Formula & Space group & System & experimental value & Method & Remark & Result \\
\hline
Ba₃Er₂P₄S₁₆ & Pbcn, No. 60 & r2SCAN-optimized structure & - & HISS & 4f levels left out & calculated minimum direct band gap 3.89 eV \\
tetragonal strontium carbide & I4/mmm, No. 139 & - & volume 19.09 Å³/atom (diffraction) & rVV10 & - & average volume per atom 19 Å³ per atom \\
AlB2-type CrB2 & P6/mmm & - & bulk modulus 228 GPa & revPBE+D3 & - & bulk modulus K 280 GPa \\
rhenium tetraboride (ReB₄) & P6₃/mmc, No. 194 & - & - & vdW-DF3-opt2 & - & average volume per atom 8 Å³ per atom \\